DFT results

r2SCAN+rVV10 predicts that Rb3Y3NpSe8 (space group R-3m) has a V/N of 32 A^3/atom.

r2SCAN+rVV10 predicts that LuAgTe2 (space group P-3m1) has a V/N of 27 A^3/atom.

r2SCAN+rVV10 gives CsCdCmSe3 (space group Cmcm) a V/N of 32 A^3/atom.

r²SCAN predicts that Ti6Ta2Mo (space group P-3) has a V/N of 17 A^3/atom.

r²SCAN predicts that SrAuSn2 (space group Cmcm) has a V/N of 28 A^3/atom.

r²SCAN predicts that Pd8CuIn2 (space group C2/m) has a V/N of 16 A^3/atom.

r2SCAN+rVV10 predicts that C11H11NO2 (space group P21) has a V/N of 9 A^3/atom.

r2SCAN+U gives CaNi2O4 (space group P-1) a V/N of 11 A^3/atom.

r²SCAN gives LaPtAuGa2 (space group P4/nmm) a V/N of 20 A^3/atom.

r2SCAN+rVV10 predicts that K3SbTe4 (space group I-43m) has a V/N of 38 A^3/atom.

r2SCAN+rVV10 predicts that TlAuCl2 (space group R-3m) has a V/N of 32 A^3/atom.

r²SCAN predicts that La2CuZn3Al4 (space group P-4m2) has a V/N of 20 A^3/atom.

r²SCAN gives AcAg(SeO3)2 (space group R-3) a V/N of 17 A^3/atom.

r²SCAN gives K2SrGeO4 (space group I-4) a V/N of 19 A^3/atom.

r2SCAN+rVV10 predicts that Rb4As3 (space group Cmcm) has a V/N of 36 A^3/atom.

r2SCAN+U+rVV10 predicts that K5VI8 (space group Cmmm) has a V/N of 46 A^3/atom.

r2SCAN+U gives K2Cu3CoF12 (space group P-1) a V/N of 14 A^3/atom.

r²SCAN gives NiPd5Au6 (space group Immm) a V/N of 16 A^3/atom.

r²SCAN predicts that KB3SeO7 (space group P21/c) has a V/N of 15 A^3/atom.

r²SCAN gives Hf4NiRu3 (space group Pmmm) a V/N of 17 A^3/atom.

r2SCAN+rVV10 gives GeSF2 (space group Pnna) a V/N of 18 A^3/atom.

r2SCAN+rVV10 gives La4SbP2O (space group Cmcm) a V/N of 28 A^3/atom.

r²SCAN gives Mg3RhZn (space group Pmmn) a V/N of 18 A^3/atom.

r²SCAN gives LaGdCu2O2Se2 (space group P4mm) a V/N of 17 A^3/atom.

r²SCAN predicts that Os2AsP3 (space group Pm) has a V/N of 15 A^3/atom.

r²SCAN predicts that Fe4CoSi (space group P4/mmm) has a V/N of 11 A^3/atom.

r²SCAN gives Y4CTeSe2 (space group P2/m) a V/N of 24 A^3/atom.

r2SCAN+U predicts that Sr2Co2O5 (space group C2) has a V/N of 14 A^3/atom. Measurements on Sr2Co2O5 (Ima2) find a volume of 13.36 Å³/atom (diffraction).

r²SCAN predicts that Zr2Ti4Co3N3 (space group C2/c) has a V/N of 12 A^3/atom.

r2SCAN+rVV10 gives C14H12CdN8S2 (space group C2/c) a V/N of 11 A^3/atom.

r²SCAN gives Pt6Ag5 (space group C2/m) a V/N of 16 A^3/atom.

r2SCAN+rVV10 predicts that NiAuTe4 (space group P2/m) has a V/N of 25 A^3/atom.